First-principles data

With r2SCAN+rVV10, we obtain for HfSeS [P2/m] a V/N of 31.4 Å³ per atom.
Calculations on a crystal of WSe2 with niobium doping of 10^20.65 per cm³, thermally annealed at 475 °C following 1100 °C growth at anion share 0.62 under hydrogen at 10^−1.5 bar with HSE06 defect energies with mass action yield a log₁₀ of the free-hole density nh in cm⁻³ of 20.65, a log10 of the solid solubility limit in atoms/cm³ of 21.03 and a chemical-potential supersaturation of -0.261 eV.
Calculations on Pt/Rh/Ru(0001) (ε = −0.4%) with RPBE with the computational hydrogen electrode yield an ORR overpotential of 0.535 V and a hydrogen evolution reaction (HER) overpotential of 0.13 V.
With r²SCAN, we obtain for Li2WO4 [I-42d] a V/N of 12.5 Å³ per atom. Experiment gives Li2WO4 (C2/c) a volume of 10.36 Å³/atom (diffraction).
With G₀W₀@r2SCAN, we obtain for ZnCl2 [P-3m1] a quasi-particle gap from single-shot GW of 6.83 eV.
With r2SCAN+D4, we obtain for Cu3TaTe2Se2 [Cmm2] a magnetization M of 0.00 μB per atom.
With r²SCAN, we obtain for Na2ThP2 [P-3m1] a magnetization M of 0.00 μB per atom.
Calculations on HfO2: polar orthorhombic HfO2 with 1 Sr and 2 H added, and 1 Hf and 1 O removed, in charge state +1, structure 42a3af with our DFT code (PBEsol) yield a ΔE vs. initial structure of -0.37 eV.
With VASP (LDA), we obtain for Tl displaced from its lattice site in GaP at +2.5% strain a minimum electron kinetic energy for displacement (E_min) of 690 keV, a Frenkel defect energy of 6.16 eV, a recombination barrier of 0.0253 eV and a pair relaxation volume of 2.33 Å³.
With PET-MAD, we obtain for the (001) surface of KSrFe4As4 [P4/mmm] a transition-state energy for N2 dissociation (MLIP energies and geometries) of 3.65 eV, an adsorption energy of intact N2 from a machine-learned potential, with geometries optimized by the same potential of -0.26 eV and a MLIP energy of adjacent coadsorbed N2 fragments (MLIP-relaxed structures) of 3.32 eV.
Calculations on the (211) surface of K2Au [I4/mcm] with PBE yield a work function Φ of 2.26 eV.
Calculations on LaRhSi [I4_1md] with r²SCAN yield a density ρ of 6.86 g/cm3, an E_hull (compound itself excluded from the hull) of 62 meV per atom, a cohesive energy of the solid of 5.67 eV atom⁻¹ and an electronic DOS g(EF) of 0.59 per eV per atom.
Calculations on Ca3SiO [Pm-3m] with r2SCAN+rVV10 yield a V/N of 20.5 Å³ per atom. When Ca3SiO (Pnma) is measured, the volume is 20.98 Å³/atom (diffraction).
Calculations on SrLaAl6 [P4/nmm] with r²SCAN yield a V/N of 23.0 Å³ per atom.
With r²SCAN, we obtain for Ir2AlSi3 [Pn-3m] a formation energy of -0.64 eV atom⁻¹.
With LDA, we obtain for BeInF3 [Pnma] (compare: mixture) a volume in the local-density approximation of 13.72 Å³ per atom and an E_f (LDA) of -2.772 eV atom⁻¹.
With HSE06, we obtain for LiCaBi [Pnma] a calculated smallest direct gap of 1.09 eV.
Calculations on PbMnSbO6 [P312] with r2SCAN+U yield a density ρ of 7.06 g/cm3, an E_hull (compound itself excluded from the hull) of 56 meV per atom and an electronic DOS g(EF) of 0.26 per eV per atom.
With r2SCAN+rVV10, we obtain for La2Th5Si12 [P6/mmm] a calculated bandgap of 0.00 eV.
With learned potential, on a structure that it relaxed and DFT didn't, we obtain for the (010) surface of Mn3Ni4Sb3 [Imm2] a MLIP adsorption energy of C (MLIP-relaxed structure, no DFT relaxation) of 2.95 eV, a MLIP adsorption energy of O (MLIP-relaxed structure, no DFT relaxation) of -0.33 eV and a MLIP-predicted adsorption energy difference (C minus O) at the MLIP-optimized geometry without DFT reoptimization of 3.28 eV.
With r²SCAN, we obtain for Tm3B2N4 [Immm] a formation energy of -1.68 eV atom⁻¹.
Calculations on Ca3Cu4Ge4 [Immm] with PBEsol yield a density ρ of 5.71 g/cm3 and an electronic DOS g(EF) of 0.46 per eV per atom.
With PBE, we obtain for LaCu5 [Cmcm] a magnetization M of 0.00 μB per atom.
With r²SCAN, we obtain for the (11-20) surface of AcGaSi [P-6m2] a surface energy per unit area of 0.87 J/m2.
Calculations on Ra3Ir4Sn4 [I-43m] with r2SCAN+rVV10 yield a V/N of 26.0 Å³ per atom.
With DD-r2SCANH with spin-orbit coupling, we obtain for Rb2CdHfO4 [P2/m] a lowest direct band-to-band transition energy minus band gap in DD-r2SCANH of 0.53 eV.
Calculations on CuI with a CuBr content of 30% and sodium doping of 10^16 cm⁻³, for a growth temperature of 350 °C and an anion share of 0.7 with VASP (PBEsol with hybrid band edges) yield a log₁₀ of the free-hole density nh in cm⁻³ of 18.56, an acceptor binding energy of 0.176 eV and a common logarithm of the compensating charge per cubic centimetre of 18.65.
Calculations on HfSn2S6 [P-31m] with r2SCAN+rVV10 yield a formation energy of -0.88 eV atom⁻¹.
With r2SCAN ΔSCF with a full core hole, we obtain for the O-bridged Si dimer terminated by F (left) and H (right) an O 1s binding energy shift of -0.70 eV, a Si 2p CLS (left atom) of 1.82 eV and a Si 2p XPS shift of the right-hand atom of 1.08 eV.
With our DFT code (r2SCAN, Freysoldt), we obtain for 3-fold coordinated vacancy in 5-nm-thick HfO2 on 3.3-nm-thick SiO2 an E_bind of 0.000 eV, a memory window (MW) of 4.41 V, a log₁₀(t_ret/s) of 7.58 and a log10 of the erase time in seconds of -0.332.
Calculations on InP with 1×10¹³ cm⁻³ Cd at +0.45% strain with VASP (r2SCAN) (remark: the next with an even envelope) yield a next-level splitting of 21.0 meV.
With r²SCAN, we obtain for MoS2: monolayer MoS2 with 1 Cl and 1 H added, and 1 S removed, structure a11fdb a ΔE vs. initial structure of -1.28 eV.